DFT results

Formula	Space group	experimental value	Method	Volume [Å³ per atom]
BaSrCuGaO3Se	#129	-	HSE06+D3	15.3
K3NaCu4Se4	#25	-	optB86b-vdW	26.0
Sr2BN2Cl	#62	volume = 19.87 Å³/atom (diffraction)	r²SCAN	20.0
CuCdScS3	#160	-	r²SCAN	20.4
LiNi16IrO18	Cm	-	r2SCAN+U	9.2
Zn5Sn3P6Te2	#217	-	r²SCAN	23.9
Sc2Ga4O9	#193	-	r²SCAN	10.7
SrYPt2	Pmmn	-	r²SCAN	24.3